In experiments on Sb (R-3m), the volume is 30.20 Å³/atom (diffraction). Within PET-OMAD-S (machine-learned potential), rhombohedral elemental antimony is found to have an average volume per atom of 29.8 Å³ per atom.
Measurements on unstrained SiO2 (P3221) find a volume of 12.56 Å³/atom (diffraction). Within PBE+D4, β-cristobalite SiO2 (space group I-42d) (+1% biaxial strain in the (001) plane) is found to have an average volume per atom of 14.5 Å³ per atom.
Within PBEsol, tetragonal ordered Ba0.5Sr0.5NbO3 (space group P4/mmm, tetragonal) is found to have an average volume per atom of 13.2 Å³ per atom.
In experiments on Au (Fm-3m), the volume is 16.88 Å³/atom (293 K, diffraction). Au (space group Im-3m) was studied in PBE, where its average volume per atom equals 18.1 Å³ per atom.
rhombohedral ordered AlP0.6Sb0.4 (space group R3m, rhombohedral) was studied in MACE-MPA-0 (machine-learned potential), where its average volume per atom equals 23.9 Å³ per atom.
monoclinic PtGe3Se2Te2 (space group C2/m, monoclinic) was studied in PBEsol, where its average volume per atom equals 21.9 Å³ per atom.
Experiment gives TiAl2 (Cmmm) a volume of 16.09 Å³/atom (diffraction). Within MACE-MPA-0 (machine-learned potential), orthorhombic TiAl2 (space group Cmcm, orthorhombic) is found to have an average volume per atom of 15.9 Å³ per atom.
cubic Ca3AsSb (space group Pm-3m, cubic) was studied in SevenNet-0 (machine-learned potential), where its average volume per atom equals 33.3 Å³ per atom.
trigonal AgInAsCl (space group P3m1, trigonal) ((0001) plane strained biaxially by -2%) was studied in PBEsol, where its average volume per atom equals 26.7 Å³ per atom.
cubic Ba4GeBr4 (space group P-43m, cubic) was studied in PBEsol, where its average volume per atom equals 46.0 Å³ per atom.
W7Ta (space group P-4m2) was studied in EAM (force field), where its average volume per atom equals 16.8 Å³ per atom.
In the lab, Nb2O5 (C2/c) shows a volume of 11.91 Å³/atom (diffraction). Within r2SCAN, orthorhombic diniobium pentoxide (Nb2O5) (space group Pmmn, orthorhombic) is found to have an average volume per atom of 14.0 Å³ per atom.
Within LDA, hexagonal AlB5N6 (space group P-6m2, hexagonal) is found to have an average volume per atom of 9.9 Å³ per atom.
When unstrained SiC (P3m1) is measured, the volume is 10.34 Å³/atom (diffraction). Within PET-MAD-S 1.6 (machine-learned potential), 21R-SiC (space group R3m) (+0.75% uniaxial strain along [1-100]) is found to have an average volume per atom of 10.4 Å³ per atom.
Within PBE, orthorhombic Hf4Ti4Co7In15 (space group Imm2, orthorhombic) is found to have an average volume per atom of 18.2 Å³ per atom.
trigonal WMo2 (space group P-3m1, trigonal) was studied in EAM (force field), where its average volume per atom equals 15.8 Å³ per atom.
trigonal Rh3Si2 (space group P-3m1, trigonal) was studied in r2SCAN, where its average volume per atom equals 13.8 Å³ per atom.
Within PBE, cubic HfMn (space group Pm-3m, cubic) is found to have an average volume per atom of 15.9 Å³ per atom.
Within PBEsol, orthorhombic InGa2Sb3 (space group Imm2, orthorhombic) (at 1 gigapascals) is found to have an average volume per atom of 29.9 Å³ per atom.
Within optB88-vdW, cubic TaGe (space group F-43m, cubic) is found to have an average volume per atom of 25.1 Å³ per atom.
Within r2SCAN+D3(BJ), orthorhombic Al3As2Sb (space group Imm2, orthorhombic) ((001) plane strained biaxially by -2%) is found to have an average volume per atom of 24.1 Å³ per atom.
Within r2SCAN, tetragonal ordered Ba0.5Ca0.5TiO3 (space group P4/mmm, tetragonal) is found to have an average volume per atom of 12.1 Å³ per atom.
Within LDA, Ta3WC4 (space group C2/c) is found to have an average volume per atom of 10.5 Å³ per atom.
orthorhombic NaAlAsI (space group Fmmm, orthorhombic) ((010) plane strained biaxially by +0.5%) was studied in MACE-MPA-0+D3(BJ) (machine-learned potential), where its average volume per atom equals 26.0 Å³ per atom.
tetragonal KLaSn2O6 (space group P4/mmm, tetragonal) ((110) plane strained biaxially by +0.5%) was studied in BLYP+D3(BJ), where its average volume per atom equals 14.1 Å³ per atom.
trigonal PdNi (space group P-3m1, trigonal) ((0001) plane strained biaxially by -1%) was studied in PBEsol, where its average volume per atom equals 12.6 Å³ per atom.
Within PET-MAD-S 1.6 (machine-learned potential), monoclinic SnGeSi (space group Cm, monoclinic) is found to have an average volume per atom of 25.5 Å³ per atom.
monoclinic YInGa2Al2P6 (space group Cm, monoclinic) was studied in MACE-MPA-0 (machine-learned potential), where its average volume per atom equals 23.1 Å³ per atom.
Within SevenNet-l3i5+D3(BJ) (machine-learned potential), tetragonal Sr2ScNbO6 (space group I4/mmm, tetragonal) is found to have an average volume per atom of 13.5 Å³ per atom.
tetragonal ordered Ga2P0.5Sb0.5Bi (space group I-42m, tetragonal) (at 0.5 gigapascals) was studied in PBEsol, where its average volume per atom equals 27.3 Å³ per atom.
YLuSi2O7 (space group C2) was studied in PBE, where its average volume per atom equals 13.1 Å³ per atom.
Within LDA, monoclinic ordered MgScAl0.5Ga0.5O4 (space group Pm, monoclinic) ([100] axis strained uniaxially by -0.8%) is found to have an average volume per atom of 10.7 Å³ per atom.